Calculated properties

[PET-MAD-S 1.6 (machine-learned potential)] Nb3VW2 intermetallic in P3m1, no. 156: volume = 17 Å³ per atom
[PET-MAD-S 1.6 (machine-learned potential)] NaAu3TiS4 (sodium gold titanium sulfide) in P-43m, no. 215: volume = 23 Å³ per atom
[DFT (r2SCAN)] Ta2NbRu6Pt3 intermetallic in C2/m, no. 12: volume = 15 Å³ per atom
[vdW-DF2] Ba2ScO4 (barium scandium oxide) in I4/mmm, no. 139: volume = 18 Å³ per atom
[vdW-DF3-opt1] CrGe2 in Fmmm: volume = 14 Å³ per atom
[DFT (r2SCAN)] PdNiSi2 (palladium nickel silicide) in Cm, no. 8: volume = 13 Å³ per atom
[hybrid DFT (HSE06)] BaAu2Sn2 intermetallic in P21/m, no. 11: volume = 26 Å³ per atom; vs experiment: BaAu2Sn2 (P4/nmm): volume = 25.76 Å³/atom (273 K, diffraction)
[HISS+SOC] Al2TaNbO8 (aluminum tantalum niobium oxide) in Immm, no. 71: volume = 10 Å³ per atom
[hybrid DFT (HSE06)] Sc2Zr2Ag intermetallic in I4/mmm, no. 139: volume = 22 Å³ per atom
[revTPSS] tetragonal zircon BiVO4 in I41/amd: volume = 14 Å³ per atom; vs experiment: volume = 14.63 Å³/atom (diffraction)
[DFT-LDA] Ca2Ru4Ge2AsP in Amm2, no. 38: volume = 17 Å³ per atom
[DFT-LDA] SbInO3 in Pnma, no. 62: volume = 13 Å³ per atom
[rVV10] P2Se in P21/m, -0.75% biaxial strain in the (001) plane: volume = 22 Å³ per atom
[PET-MAD-S 1.6+D3(BJ) (machine-learned potential)] Li2GeSe3 in Imm2, no. 44, (001) biaxial strain, ε = +2%: volume = 23 Å³ per atom
[DFT (PBEsol)] MoGeSi in I4mm, no. 107: volume = 14 Å³ per atom
[DFT (r2SCAN)] Sc6PdAuIn4 intermetallic in I4/mmm, no. 139: volume = 21 Å³ per atom